{"compound": "Br4 Ge1 Rb2", "space_group": "Pnma", "method": "r²SCAN", "self-trapping energy EST for electrons [eV]": 1.36, "self-trapped electron level depth [eV]": 2.85}
{"compound": "B16 La15 Pt44", "space_group": "I4mm", "system": "(001) facet", "method": "r²SCAN", "surface energy [J/m^2]": 1.24}
{"compound": "calcium magnesium oxide", "space_group": "R-3m", "method": "r²SCAN", "volume per atom [Å³ per atom]": 11.4}
{"compound": "LaBi22MoAs8Se24", "space_group": "P1", "method": "r²SCAN+rVV10", "modulus of rigidity [GPa]": 18, "modulus of elasticity [GPa]": 47}
{"compound": "Ir2 Sc1 Sn1 Ta1 Te1", "space_group": "P-4m2", "system": "(112) facet", "method": "r²SCAN", "remark": "on (112), C next to Ir and Sc, H to Ir", "dissociative adsorption barrier of gas-phase CH4 (r2SCAN) [eV]": 0.19, "dissociation barrier of adsorbed CH4 (r2SCAN) [eV]": 0.48, "ETS for CH4 dissociation in r2SCAN [eV]": 0.19, "adsorption energy ΔE_ads of CH4 dissociated into neighboring fragments, calculated with r2SCAN [eV]": -0.64}
{"compound": "ordered Mg0.5Zn0.5Pt", "space_group": "I4/mmm", "system": "(110) facet", "method": "r²SCAN", "work function [eV]": 4.09}
{"compound": "calcium orthotellurate", "space_group": "R-3", "method": "GGA-PBEsol", "heat of formation [eV atom⁻¹]": -2.48}
{"compound": "Ca10As2S7", "space_group": "P21/c", "method": "r²SCANh", "calculated minimum vertical gap between the valence and conduction bands [eV]": 1.94, "calculated Eg (with SOC) [eV]": 1.93, "crystallographic density Dx [g cm⁻³]": 2.75, "decomposition energy ΔEd (compound minus competing phases) [meV/atom]": 24}
{"compound": "GaTaO4", "space_group": "I41md", "method": "PBE0", "calculated energy gap [eV]": 4.84, "lab value": "GaTaO4 (P2/c): band gap 4.61 eV (powder, diffuse reflectance)"}
{"compound": "Eu4 Hf13 N21", "space_group": "C2/m", "method": "r²SCAN", "heat of formation [eV atom⁻¹]": -1.80}
{"compound": "Ta6B4C5", "space_group": "C2/m", "method": "r²SCAN", "modulus of rigidity [GPa]": 198, "modulus of elasticity [GPa]": 493}
{"compound": "Ho3 S6 Sc1", "space_group": "Ia-3", "method": "r²SCAN", "crystallographic density Dx [g cm⁻³]": 5.04, "decomposition energy ΔEd (compound minus competing phases) [meV/atom]": 11}
{"compound": "Sc3AsSe", "space_group": "P4/nmm", "method": "r²SCAN", "remark": "the magnetic order is undecided", "total magnetic moment per atom [μB per atom]": 0.09}
{"compound": "Ruddlesden–Popper Cs2SnI2Cl2", "method": "r²SCAN+rVV10", "heat of formation [eV atom⁻¹]": -1.60}
{"compound": "L21 Ni2MnGa", "system": "(110) facet", "method": "RPBE", "RPBE adsorption energy of H [eV]": -0.57, "E_ads of CH3 (RPBE) [eV]": 0.89, "E_ads(H) − E_ads(CH3) (RPBE) [eV]": -1.46}
{"compound": "LaNi4Ru", "space_group": "Cmmm", "method": "r²SCAN", "modulus of rigidity [GPa]": 57, "modulus of elasticity [GPa]": 151}
{"compound": "As2 Ca3 Ga2 S2", "space_group": "P6_3/mmc", "method": "r²SCAN", "modulus of rigidity [GPa]": 45, "modulus of elasticity [GPa]": 108}
{"compound": "Cs1 Cu1 Se3 Zr1", "space_group": "Cmcm", "method": "r²SCAN+rVV10", "crystallographic density Dx [g cm⁻³]": 5.51, "decomposition energy ΔEd (compound minus competing phases) [meV/atom]": -89, "E_coh per atom [eV atom⁻¹]": 4.52}
{"compound": "Al4 C3 N1 Sm1", "space_group": "Cm", "method": "r²SCAN", "crystallographic density Dx [g cm⁻³]": 4.65, "decomposition energy ΔEd (compound minus competing phases) [meV/atom]": 42}
{"compound": "Ba2 Pt1", "space_group": "Pnma", "system": "(201) facet", "method": "r²SCAN", "surface energy [J/m^2]": 0.41}
{"compound": "SiC2H3F3", "space_group": "Pma2", "system": "(011) facet", "method": "r²SCAN+rVV10", "surface energy [J/m^2]": 0.10}
{"compound": "KBa2PCl2", "space_group": "P63/mmc", "method": "r²SCAN", "total magnetic moment per atom [μB per atom]": 0.00}
{"compound": "Zr3Os3SiP2", "space_group": "P-62m", "system": "(20-21) surface", "method": "r²SCAN", "surface energy [J/m^2]": 2.12}
{"compound": "Be1 Ge1 N2", "space_group": "Pna2_1", "system": "O atom occupying a N lattice site", "method": "the study of a defect (r²SCAN, against HSE06's band edges)", "defect formation enthalpy at mid-gap EF under the growth conditions most favourable to the defect [eV]": 1.98}
{"compound": "Li2ZnGeS4", "space_group": "Pmn21", "method": "r²SCAN", "bulk modulus [GPa]": 46}
{"compound": "Eu1 Hg6 P16 Se1", "space_group": "P1", "method": "r²SCAN+rVV10", "remark": "the magnetic order is undecided", "largest local moment [Bohr magnetons]": 6.81, "saturation magnetisation μ_0M_s [T]": 0.16, "FM stabilisation energy against the most favourable competing order [meV per magnetic atom]": 0.0}
{"compound": "Ca1 Cd1 Se2", "space_group": "R-3m", "system": "(10-14) facet", "method": "r²SCAN+rVV10", "valence band maximum below the vacuum level [eV]": 5.16}
{"compound": "Cd3Al2F12", "space_group": "Ia-3d", "method": "r²SCAN+rVV10", "volume per atom [Å³ per atom]": 12.0}
{"compound": "BaMo(PO4)2", "space_group": "C2/m", "method": "r²SCAN+U", "total magnetic moment per atom [μB per atom]": 0.00}
{"compound": "CsCl-type RhIn", "system": "(211) facet", "method": "r²SCAN+rVV10", "work function [eV]": 4.58}
{"compound": "Cs1 La3 Pd2 Te3", "space_group": "P-3m1", "method": "r²SCAN+rVV10", "γ (most stable face and termination) [J/m^2]": 0.47}
{"compound": "AgCuIn2Te4", "space_group": "I-42m", "system": "(001) surface", "method": "r²SCAN+rVV10", "surface energy [J/m^2]": 0.49}